formula  space group  system  lab value  functional  remark  result
tetragonal NbKO3  -  -  volume = 12.98 Å³/atom (diffraction)  DFT (LDA)  -  volume 12.4 Å³/atom
Ge3N4  P31c  -  Ge3N4 (Fd-3m): highest zone-centre phonon = 856 cm⁻¹ (powder, Raman spectroscopy)  DFT-PBE  without LO-TO splitting  top optical phonon 851 cm-1
Sn2CdZnO6  R3  -  -  MACE-MPA-0 (machine-learned potential)  without LO-TO splitting  top optical phonon 585 cm-1
GaTe  -  nanosheet, biaxial in-plane strain ε = -2.4%  -  DFT (LDA)  -  energy relative to the unstrained cell 11.28 meV/atom; mean in-plane stress, positive in tension -2.209 N/m
Ta2O5  P21/m  using the V2O5 cell parameters  -  PBE+D3(BJ)  without LO-TO splitting  top optical phonon 981 cm-1
NiCo2Fe3  P4/mmm  ε_biax = -1.2% in the (001) plane  -  MEAM (force field)  -  energy relative to the unstrained cell 0.851 meV/atom; mean in-plane stress, positive in tension -0.909 GPa
TiBaLiH6  F-43m  -  -  WC  -  density of states within about 0.2 eV of the Fermi level 0.691 states/eV per atom; spin polarisation near the Fermi level 100 %; largest spin moment on one atom 0.546 μB
Zn2Be3Mg3S8  C2/m  -  -  DFT-PBE  -  mean electron mass 0.63 m_e
GaB2P3  P3m1  -  -  DFT-r2SCAN  -  density 3.576 g/cm³; mean distance to the nearest neighbour 2.050 Å; lattice constant a 3.389 Å; lattice constant c 17.21 Å
SnSi5Ge6  Cm  -2.4% axial strain in the [100] direction  -  PET-OMAD-S (machine-learned potential)  -  energy relative to the unstrained cell 5.041 meV/atom; uniaxial stress, positive in tension -2.965 GPa
Ge3C  Cm  -  -  DFT-PBE  -  density of states within about 0.4 eV of the Fermi level 0.149 states/eV per atom
Ge2SSe  -  sheet  -  DFT-PBEsol  -  electron affinity 3.38 eV